Calculated properties

Formula & Symmetry & Case & Method & Remark & Theoretical E$_{g}$ [eV] & measured \\
\hline
Ag$_{2}$HgSnSTe$_{3}$ & No. 8 & +1.6% biaxial strain in the (010) plane, other dimensions held & PBEsol0 & - & 0.9 & - \\
C8H8BrNSe2 & P21 & - & r²SCAN+D3(BJ) & - & 1.5 & - \\
Hg$_{3}$MgS$_{2}$Se$_{2}$ & No. 35 & - & AM05 & - & 0.1 & - \\
Sc$_{5}$RuPd$_{4}$ & No. 123 & - & AM05 & - & 0.0 & - \\
C$_{6}$H$_{18}$SSi$_{2}$ & No. 15 & at 2 GPa & DSH & - & 8.3 & - \\
HfIr5Al4 & P4/mmm & +0.75% uniaxial strain along [001] & mBEEF & - & 0.0 & - \\
CdSn$_{4}$Se$_{5}$ & No. 87 & -0.75% biaxial strain in the (001) plane & DFT-r2SCAN & doubtful: the cells may differ in a second way, such as a distortion that only some of them made, so their differences needn't come from the stated change & 0.2 & - \\
Co2Ge & P-62m & - & DFT-r2SCAN & - & 0.0 & Co2Ge (hexagonal, P63/mmc): band gap 0 eV (metallic, no gap) \\
Y$_{3}$ZnGa$_{2}$ & No. 139 & I4/mmm order with 67% unlike pairs & DFT-PBEsol & - & 0.0 & - \\
Ba$_{5}$SrTi$_{4}$O$_{14}$ & No. 38 & +1% uniaxial strain along [001], other dimensions held & DFT-HSE06 & - & 3.4 & - \\
C18H4Cl4P4S4 & P-1 & - & r²SCAN+D3(BJ) & doubtful: the cells may differ in a second way, such as a distortion that only some of them made, so their differences needn't come from the stated change & 0.9 & - \\
Cu2ZrS3 & Cc & - & DFT-r2SCAN & - & 0.9 & - \\
Nb$_{6}$MoPd & No. 139 & -1.5% biaxial strain in the (110) plane, other dimensions held & DFT-r2SCAN & - & 0.0 & - \\
N & P-1 & +1.5% uniaxial strain along [010], other dimensions held & HSE06+D3(BJ) & - & 8.9 & N2 (Pa-3): optical gap 8.5 eV (film, 6 K, VUV absorption) \\
K$_{2}$Al$_{3}$ & No. 139 & on the lattice of K2In3 & DFT-HSE06 & - & 0.5 & - \\
Nb2Sn3S6Se4 & P3m1 & - & r²SCAN+rVV10 & - & 0.0 & - \\
Sr$_{6}$AlGaO$_{2}$ & No. 139 & - & DFT-HSE06 & - & 0.0 & - \\
MnTaMoIr & No. 216 & - & r²SCAN+SOC & doubtful & 0.0 & - \\
wurtzite GaAs & P63mc & -3% biaxial strain in the (11-20) plane & DFT-HSE06 & - & 1.1 & unstrained GaAs (cubic (Td)): band gap 1.5 eV (single crystal, direct) \\
GaAlSTeSe & P1 & P1 order with 36% unlike pairs & DFT-r2SCAN & - & 2.5 & - \\
PtNi$_{7}$ & No. 187 & +0.5% uniaxial strain along [11-20] & DFT-PBEsol & - & 0.0 & - \\
Pb$_{2}$C & No. 225 & - & optB86b-vdW & - & 0.0 & - \\
SrAuBi & No. 160 & - & HISS+SOC & - & 0.0 & - \\
ZnSnCl$_{6}$ & No. 148 & +3% biaxial strain in the (0001) plane & DFT-r2SCAN & - & 2.3 & - \\
HfZrB$_{4}$ & No. 191 & -2% biaxial strain in the (10-10) plane & HISS & - & 0.0 & - \\
ZrIrCo4 & F-43m & +1.5% uniaxial strain along [001] & DFT-r2SCAN & - & 0.0 & - \\
Hf$_{2}$SnSe$_{6}$ & No. 12 & - & BEEF-vdW & - & 0.4 & - \\
In$_{2}$Te$_{3}$ & No. 36 & +1% biaxial strain in the (001) plane, other dimensions held & BEEF-vdW & - & 0.2 & unstrained In2Te3 (α, F-43m): band gap 1.2 eV (0 K) \\
Hf$_{4}$MoIr$_{3}$ & No. 139 & - & vdW-DF-cx & - & 0.0 & - \\
Ti$_{4}$GaC$_{2}$S & No. 187 & - & DFT-HSE06 & - & 0.0 & - \\
La$_{2}$O$_{3}$ & No. 62 & - & DFT-HSE06 & - & 3.9 & La2O3 (P-3m1): band gap 5.4 eV \\
Mg$_{3}$Sc$_{2}$Co$_{2}$ & No. 12 & - & DFT-r2SCAN & - & 0.0 & - \\